Computed values

Compound, Symmetry, System, Functional, Remark, Result, measured
intermetallic AlV, #187, -0.75% equibiaxial strain in (0001), GGA-PBEsol, -, density of states within about 0.2 eV of the Fermi energy 0.674 states/eV per atom; strain energy E_s 1.832 meV atom⁻¹; mean in-plane normal stress in the tension-positive convention -2.728 GPa, -
Co2NiCu, R3m, +2.4% biaxial strain in the (10-10) plane, GGA-PBEsol, -, density of states within about 0.2 eV of the Fermi energy 0.915 states/eV per atom; Fermi-surface average of v_F 3.172 10⁵ m/s; near-E_F spin polarization -61.51 %; max. atomic spin moment m_s 1.629 Bohr magnetons; strain energy E_s 13.64 meV atom⁻¹; mean in-plane normal stress in the tension-positive convention 8.249 GPa, -
cesium titanium phosphide CsTi2P2, #139, -, GGA-PBEsol, -, density of states within about 0.2 eV of the Fermi energy 0.610 states/eV per atom, -
hafnium platinum selenide HfPt2Se6, #164, -0.5% uniaxial strain parallel to [1-100], PBE+D3(BJ), -, "density of states within about 0.2 eV of the Fermi energy 0.129 states/eV per atom; strain energy E_s 0.199 meV atom⁻¹; σ (uniaxial, tension positive) -0.596 GPa", -
hafnium aluminum carbide Hf5Al2C3, #166, -, GGA-PBEsol, -, density of states within about 0.2 eV of the Fermi energy 0.262 states/eV per atom, -
strontium bismuth niobium oxide Sr2BiNbO6, #123, -, DFT-LDA, -, density of states within about 0.2 eV of the Fermi energy 0.129 states/eV per atom, -
ordered NbW0.75Mo0.25, #6, -3% equibiaxial strain in (001), GGA-PBE, -, density of states within about 0.2 eV of the Fermi energy 0.585 states/eV per atom; strain energy E_s 29.77 meV atom⁻¹; mean in-plane normal stress in the tension-positive convention -9.656 GPa, -
ordered RuCoZnSi0.5Ge0.5, #115, -, revPBE, doubtful, density of states within about 0.2 eV of the Fermi energy 0.384 states/eV per atom, -
cadmium zinc nitride Cd2ZnN2, #139, -, GGA-PBEsol, -, density of states within about 0.2 eV of the Fermi energy 0.096 states/eV per atom; G_H 28.52 GPa; E_VRH 78.78 GPa; elastic tensor component C11 178.7 GPa; elastic tensor component C12 83.26 GPa; elastic tensor component C13 67.25 GPa, -
LiCu2, P6/mmm, -, GGA-PBE, -, density of states within about 0.2 eV of the Fermi energy 0.282 states/eV per atom; Fermi-surface average of v_F 9.992 10⁵ m/s, -
lanthanum chromium boride LaCr2B6, #71, -, r²SCAN, -, density of states within about 0.2 eV of the Fermi energy 0.422 states/eV per atom, -
intermetallic AuAgZn6, #166, 5 GPa, GGA-PBE, -, density of states within about 0.2 eV of the Fermi energy 0.198 states/eV per atom, -
intermetallic CoCu, #166, 10 GPa, GGA-PBE, -, density of states within about 0.2 eV of the Fermi energy 0.923 states/eV per atom; Fermi-surface average of v_F 3.547 10⁵ m/s; near-E_F spin polarization -62.69 %; max. atomic spin moment m_s 1.553 Bohr magnetons, -
TaGeSi, #8, same cell size and shape as WGeSi, DFT-LDA, -, density of states within about 0.2 eV of the Fermi energy 0.245 states/eV per atom, -
hafnium molybdenum titanium nitride HfMoTiN3, #44, "+3% (001) biaxial strain, out-of-plane dimension fixed", GGA-PBE, -, density of states within about 0.2 eV of the Fermi energy 0.452 states/eV per atom; strain energy E_s 35.80 meV atom⁻¹; mean in-plane normal stress in the tension-positive convention 17.17 GPa, -
intermetallic PdPtSn2, #31, "[010], [100] shear strain component = +4.5%", GGA-PBEsol, -, density of states within about 0.2 eV of the Fermi energy 0.253 states/eV per atom; strain energy E_s 9.740 meV atom⁻¹; shear stress τ 3.593 GPa, -
aluminum indium arsenide Al2InAs, #194, 2 GPa, GGA-PBEsol, -, density of states within about 0.2 eV of the Fermi energy 0.430 states/eV per atom, -
Ni2GeSi, Pmm2, +2% biaxial strain in the (001) plane, SCAN, -, density of states within about 0.2 eV of the Fermi energy 0.293 states/eV per atom; Fermi-surface average of v_F 6.014 10⁵ m/s, -
Hf3Nb3C4, P3m1, -, MS2, -, density of states within about 0.2 eV of the Fermi energy 0.463 states/eV per atom, -
nickel disilicide, #225, -1.5% equibiaxial strain in (001), AM05, -, density of states within about 0.2 eV of the Fermi energy 0.293 states/eV per atom; Fermi-surface average of v_F 6.406 10⁵ m/s; strain energy E_s 2.865 meV atom⁻¹; mean in-plane normal stress in the tension-positive convention -2.541 GPa, -
silver bismuthate, #148, -0.8% equibiaxial strain in (0001), GGA-PBE, doubtful, density of states within about 0.2 eV of the Fermi energy 0.221 states/eV per atom, -
In, Im-3m, -, LAK, -, density of states within about 0.2 eV of the Fermi energy 0.482 states/eV per atom; Fermi-surface average of v_F 14.59 10⁵ m/s; elastic tensor component C11 17.75 GPa; elastic tensor component C12 17.29 GPa; elastic tensor component C44 -2.95 GPa, -
MgGe2TiTe5, #156, "[1-100], [0001] shear strain component = +1.5%", LAK, -, density of states within about 0.2 eV of the Fermi energy 0.317 states/eV per atom; near-E_F spin polarization 54.32 %; max. atomic spin moment m_s 0.366 Bohr magnetons, -
niobium tungsten sulfide NbWS4, #8, +2% equibiaxial strain in (100), DFT-LDA, -, density of states within about 0.2 eV of the Fermi energy 0.426 states/eV per atom, -
intermetallic CoAuAl3, #156, -, GGA-PBE, -, density of states within about 0.2 eV of the Fermi energy 0.230 states/eV per atom, -
In2B3Sb5, Fmm2, at 0.5 GPa, GGA-PBE, -, density of states within about 0.2 eV of the Fermi energy 0.419 states/eV per atom, -
Pt2Si3C3Sn2, #156, +1.2% equibiaxial strain in (11-20), rVV10, -, density of states within about 0.2 eV of the Fermi energy 0.300 states/eV per atom; strain energy E_s 3.526 meV atom⁻¹; mean in-plane normal stress in the tension-positive convention 2.975 GPa, -
MgGe2SnTe5, #156, -, GGA-PBEsol, -, density of states within about 0.2 eV of the Fermi energy 0.612 states/eV per atom, -
barium iron tantalate, #123, -, DFT-LDA, -, density of states within about 0.2 eV of the Fermi energy 0.264 states/eV per atom; near-E_F spin polarization -42.23 %; G_H 96.94 GPa; E_VRH 238.7 GPa; elastic tensor component C11 356.4 GPa; elastic tensor component C12 103.2 GPa, -
intermetallic PtFe, #221, same cell size and shape as CoFe, GGA-PBE, -, density of states within about 0.2 eV of the Fermi energy 1.323 states/eV per atom; Fermi-surface average of v_F 3.711 10⁵ m/s; near-E_F spin polarization -45.91 %; max. atomic spin moment m_s 2.448 Bohr magnetons, unstrained PtFe (P4/mmm): ordered moment 2.8 μB (for Fe)
MnP-type nickel monosilicide, #62, "[010], [100] shear strain component = +4.5%", AM05, -, density of states within about 0.2 eV of the Fermi energy 0.258 states/eV per atom; strain energy E_s 10.74 meV atom⁻¹; shear stress τ 6.519 GPa, -
titanium platinum silicide TiPt3Si4, #6, -1.5% equibiaxial strain in (001), WC, "doubtful: the average over energy may be far from the value at the Fermi level itself, and can even change the other way", density of states within about 0.2 eV of the Fermi energy 0.561 states/eV per atom, -